DFT results

| compound | symmetry | system | method | remark | result | measured |
|---|---|---|---|---|---|---|
| Ga2 Hg1 La1 Pd1 | I-4m2 | - | BEEF-vdW | - | E_f -0.50 eV per atom | - |
| Ag1 Zn5 | P-62m | - | r2SCAN meta-GGA | - | calculated bandgap 0.00 eV | - |
| Ga1 Ti3 Zn2 | P4/mmm | (001) biaxial strain, ε = -1.5% | HISS | - | cell volume per atom 15.1 Å³ per atom | - |
| tellurium dioxide | Aea2 | - | HSE06+D3(BJ) | doubtful | calculated lowest direct band-gap energy E_dir 1.488 eV | TeO2 (alpha-TeO2 (paratellurite), P41212): smallest direct gap 3.79 eV (powder, diffuse reflectance spectroscopy) |
| N6 Nb5 Ta1 | P-62m | - | r2SCAN meta-GGA | - | phonon-induced electrical resistivity parallel to the basal plane at 300 K 25.30 μΩ·cm; e-ph resistivity at 300 K (I ∥ c) 17.68 μΩ·cm; electron-phonon coupling parameter 0.185; electronic MFP λe (T = 300 K) 13.34 nm | - |
| wurtzite zinc telluride | P63mc | [0001], [1-100] shear strain component = +3.38% | PET-MAD-S 1.6+D3(BJ) (machine-learned potential) | - | E(ε) − E(0) 1.875 meV per atom; σ_shear 0.641 GPa | - |
| Al1 Ga6 La1 N8 | P-42m | - | WC | - | harmonic mean of the directional hole effective masses 1.290 m_0 | - |
| In1 O1 Sr3 | Pm-3m | in the Ba3InO lattice | LAK | - | density of states N(E) averaged over approximately EF ± 0.2 eV 0.714 states/eV per atom | - |
| Mn3 Nb2 Sn1 | R-3m | - | HISS | doubtful | cell volume per atom 17.8 Å³ per atom | - |
| TaNb2Mo3 | P4/mmm | - | HSE06 hybrid DFT | - | cell volume per atom 16.5 Å³ per atom | - |
| Pb1 Si3 Sn6 | R3m | in the Sn6GeSi3 lattice | PET-OMAD-S (machine-learned potential) | without LO-TO splitting | highest phonon wavenumber at q = 0 (without LO–TO splitting) 364 cm^-1 | - |
| Al1 Ga1 In1 Sc1 | Pmmm | - | SevenNet-l3i5 (machine-learned potential) | - | E_f -0.42 eV per atom | - |
| Ga1 Ir2 Sn1 Sr2 | P4mm | - | r2SCAN meta-GGA | - | cell volume per atom 24.8 Å³ per atom | - |
| Al2 As2 Cd1 O2 Zn1 | P21 | - | PBEsol0 | - | transverse acoustic velocity vT in polycrystalline form 2.475 km/s; Debye temperature (elastic) 321.2 K | - |
| B19 TiAu | Pmma | - | MS-PBEl | - | calculated bandgap 0.00 eV | - |
| YCu3As2 | P-3m1 | on the lattice of YCu3P2 | r2SCAN meta-GGA | - | density of states N(E) averaged over approximately EF ± 0.2 eV 0.071 states/eV per atom | - |
| Cd3 S3 Se1 Zn1 | P3m1 | at p = 1 GPa | SG4 | - | cell volume per atom 23.8 Å³ per atom | - |
| In5P2Sb3 | I-4m2 | - | MACE-MPA-0 (machine-learned potential) | - | cell volume per atom 32.0 Å³ per atom | - |
| Mo5 Pt1 | Cmmm | in the V5Pt lattice | PET-OMat-S (machine-learned potential) | - | lowest Γ-point phonon frequency excluding acoustic modes (imaginary reported as negative) -61.19 cm^-1 | - |
| Cl2 O1 Os1 | Immm | - | HISS+SOC | - | density of states N(E) averaged over approximately EF ± 0.2 eV 0.177 states/eV per atom; Fermi velocity averaged over the Fermi surface 10.05 10⁵ m/s | - |
| O6 Sb1 Sc1 Sr2 | I4/m | (110) biaxial strain, ε = +1.6% | r²SCAN+rVV10 | - | cell volume per atom 13.2 Å³ per atom | - |
| KBrF2 | P63/mmc | - | HSE06 hybrid DFT | - | calculated bandgap 4.33 eV | - |
| Hg3 Mg1 S4 | C2/m | - | r²SCAN+rVV10+SOC | - | E_f -0.55 eV per atom | - |
| silver aluminum telluride | I-42d | (110) biaxial strain, ε = +1.6% | DFT (PBEsol) | - | E(ε) − E(0) 3.794 meV per atom; average in-plane stress (tensile positive) 1.267 GPa | - |
| SrSn3Se4 | Cmmm | - | r²SCAN-L | - | cell volume per atom 28.7 Å³ per atom | - |
| As1 In3 P2 | Pmm2 | - | PET-OMAD-S (machine-learned potential) | - | cell volume per atom 26.3 Å³ per atom | - |
| Hf2TaWC4 | Cmmm | - | PET-OMat-S (machine-learned potential) | - | E_f -0.63 eV per atom | - |
| AgHgInS3 | Cm | - | PET-OMat-S (machine-learned potential) | - | cell volume per atom 25.8 Å³ per atom | - |
| Cl4 K1 Rb2 Tl1 | P2/m | - | r2SCAN meta-GGA | - | cell volume per atom 34.2 Å³ per atom | - |
| Ag3 Sb1 | Pmmn | (010) biaxial strain, ε = +2.25% | DFT-LDA | - | density of states N(E) averaged over approximately EF ± 0.2 eV 0.245 states/eV per atom | - |
| SiBiTe3 | R-3 | - | HSE06+D3(BJ) | - | effective mass of electrons 0.14 m_0 | - |
| zinc-blende BeS | F-43m | +2% biaxial strain in the (111) plane, other dimensions held | r2SCAN meta-GGA | - | E(ε) − E(0) 8.455 meV per atom; average in-plane stress (tensile positive) 4.624 GPa | - |